Simulation summary

Calculations on C₆H₉FO₄ in P2₁2₁2₁ (under 6 GPa) with r²SCAN+D3(BJ) yield a volume of 7.0 Å³/atom. In the lab, C6H9FO4 (P212121) at ambient pressure shows a volume of 8.98 Å³/atom (150 K, diffraction).

Calculations on WP (tungsten phosphide) in I4₁md with LDA+SOC yield a computed band gap of 0.00 eV. When WP (B31, Pnma) is measured, the band gap is 0 eV (a metal, no gap).

Calculations on Cr₄SiN₃ in P6₃/mmc (constrained to the Cr₄AlN₃ lattice) with HSE06 yield a largest spin moment on one atom of 2.938 μB.

Calculations on Al2MoO6 in P-31m with PBEsol yield a volume of 9.3 Å³/atom.

Calculations on r-TiAl₂ with TASK yield a density of states within about 0.4 eV of the Fermi level of 0.384 states/eV per atom.

Calculations on TaZrCoSi₂ in C2/m with PET-OMat-S (machine-learned potential) yield a bulk modulus of 178 GPa.

Calculations on PtNi₂Ga in I4̄m2 (under 7.5 GPa) with PBEsol yield a density of states within about 0.2 eV of the Fermi level of 1.204 states/eV per atom and a mean Fermi velocity of 2.255 10⁵ m/s.

Calculations on VMnCoPt in Pmmm with GAM (remark: doubtful) yield an orbital moment of the most magnetic element of 0.025 μB.